First-principles data

Crystal; Space group; System; lab value; Theory; Result
monoclinic Ba(N3)2; P21/m; -; static permittivity = 7.7; r²SCANh; ε_s 6.8
monoclinic Ti3O5(OH)2; C2/m; on the r2SCAN+rVV10 structure; Ti3O5(OH)2 (layered trititanate, C2/m): band gap = 3.65 eV (nanostructure, UV-vis diffuse reflectance); r²SCAN0; calculated smallest direct band-gap energy E_g,dir 5.89 eV